First-principles data

The (110) surface of Co3Ga2 [P4/mmm] (7.9 Å film) was studied in PET-OMat-S (machine-learned potential), where its surface formation energy equals 1.49 J/m².
Within PET-MAD-S 1.6 (machine-learned potential), neutral hydrogen at an interstitial site in SrPb₂SnTe₄ (strontium lead tin telluride) [No. 123] (relative to the pure elements, supercell of 32 atoms) is found to have a formation enthalpy of 1.06 eV.
Molybdenum on the tantalum site (site 2 of 3) in Ti₃Ta₃V₂C₄ (titanium tantalum vanadium carbide) [No. 156] (1 out of 12) was studied in r2SCAN+rVV10 (remark: doubtful: it includes the strain energy of another functional's geometry), where its energy of substitution equals 1.32 eV.
A neutral missing hydrogen atom (site 2 of 2) in LiH₃O₂ [No. 12] (relative to the pure elements, supercell of 48 atoms) was studied in r2SCAN+D3(BJ), where its formation enthalpy equals 3.11 eV.
Hafnium on the scandium site (site 2 of 5) in intermetallic Mg₃Sc₁₂Zr [No. 123] (1 out of 24) was studied in N12, where its density of states within about 0.4 eV of the Fermi energy equals 1.667 states/eV per atom.
Within DFT-PBEsol, the (010) surface of Cd3ZnS3Te [Cm] (4.1 Å film) is found to have a VBM depth below vacuum of 5.96 eV.
Within DFT-PBEsol, gallium on the silicon site (4-fold site) in PuPt₂Si₂ (plutonium platinum silicide) [No. 129] (25% Ga doping) (remark: not the ground state) is found to have a density of states within about 0.4 eV of the Fermi energy of 1.787 states/eV per atom, a spin polarization ratio near the Fermi energy of 70.45 %, a total spin magnetic moment of the cell of 10.57 μB and a maximum spin magnetic moment on a single atom of 4.936 μB.
Within DFT (LDA), the (110) intermetallic IrRhCoAl₃ surface [No. 99] (6.2 Å thick layer) (remark: doubtful) is found to have a magnetization M of 0.00 μ_B/atom.
Within DFT-HSE06, Ag2Mo2O7 [P-1] is found to have a theoretical widest gap in the density of states around E_F of 3.441 eV and a theoretical HOMO-LUMO gap of 3.441 eV. Measurements on it find a band gap of 2.63 eV (diffuse reflectance).
Within DFT-HSE06, the (100) surface of Ta4MoC4 [I4/m] (6.9 Å film) is found to have an E_vac − E_F of 3.63 eV.
A (11-20) film of Pt2ZnGe2 (about 9 Å thick (on the ordered crystal's own axes), with Pd for the outermost Pt) was studied in HISS, where its E_vac − E_F equals 4.59 eV.
the (001) intermetallic Mg₅In₆Ga surface [No. 71] (13.5 Å thick layer) was studied in DFT-r2SCAN, where its E_vac − E_F equals 4.02 eV.
CdP₂ (cadmium phosphide) [No. 33] was studied in SevenNet-l3i5 (machine-learned potential), where its formation enthalpy equals -0.15 eV per atom.
A neutral vanadium-on-tellurium antisite in Cu₃VSe₂Te₂ [No. 35] (32 atoms/cell) was studied in r2SCAN50, where its total spin magnetic moment of the cell equals 5 μB and its maximum spin magnetic moment on a single atom equals 2.961 μB.
Within HSE06+D3, InSeF [No. 12] is found to have a cell length a of 12.57 Å, a unit-cell edge length b of 3.877 Å, a lattice parameter c of 5.910 Å, a calculated density of 5.327 g/cm³, an average distance from each atom to its closest neighbor of 2.279 Å and an angle between the a and c axes of the conventional cell of 112.8 °.
A neutral arsenic-on-zirconium antisite (15-fold site) in HfZr₂Pd₄As₄ (hafnium zirconium palladium arsenide) [No. 1] (33 atoms/cell) was studied in DFT-HSE06, where its density of states within about 0.4 eV of the Fermi energy equals 0.164 states/eV per atom.
Neutral lithium at an interstitial site in ordered In₀.₃₇₅Ga₀.₆₂₅P [No. 38] (relative to the pure elements, supercell of 32 atoms) was studied in DFT (LDA) (remark: doubtful: it includes the strain energy of another functional's geometry), where its formation enthalpy equals 0.15 eV.
Within MACE-MPA-0 (machine-learned potential), Yb₃AgHg₂Ge₃ (ytterbium silver mercury germanide) [No. 38] is found to have an atomic volume of 22.5 Å³ per atom.
Within SOGGA, silicon on the boron site in Li₂BF₅ [No. 70] (1 out of 4) is found to have a total spin magnetic moment of the cell of 1 μB and a maximum spin magnetic moment on a single atom of 0.283 μB.
Within DFT-r2SCAN, La₈SiSb₅ [No. 82] is found to have a density of states within about 0.4 eV of the Fermi energy of 0.876 states/eV per atom.
The (11-20) surface of Y3ScC2Se2 [P3m1] (3.7 Å film) was studied in DFT-r2SCAN, where its electron affinity χ equals 2.19 eV.
Ba₂In₂O₅ (barium indium oxide) [No. 12] was studied in DFT-PBEsol, where its formation enthalpy equals -2.11 eV per atom.
Within HISS+SOC, the (110) intermetallic PtPdCu₂ surface [No. 225] (6.3 Å thick layer) is found to have a theoretical band gap E_g of 0.00 eV.
Within DFT-HSE06, the (100) intermetallic FeCoPt₄Ni₂ surface [No. 139] (3.8 Å thick layer) is found to have a theoretical band gap E_g of 0.00 eV.